DFT results

ordered AlAs0.5Sb0.5 in R3m, #160, (11-20) surface plane, t_film = 4.2 Å by r2SCAN+rVV10 => calculated band gap 2.02 eV
C49 TiSi2 in Cmcm, (001) surface, 8.8 Å film by PW91 => calculated band gap 0.00 eV [experiment: bulk TiSi2 (C49, Cmcm): band gap = 0 eV (metallic, no gap)]
Cu3AlIn2O6 in C2/m, #12, (010) surface plane, t_film = 14.2 Å by DFT (PBE) => calculated band gap 0.41 eV
ordered GeS0.5Se0.5 in Pmc2_1, #26, isolated sheet, layer count 1 by HSE06@PBE => calculated band gap 1.87 eV [experiment: bulk GeS0.5Se0.5 (alloy, Pnma): band gap = 1.38 eV (polarised absorption and photoreflectance)]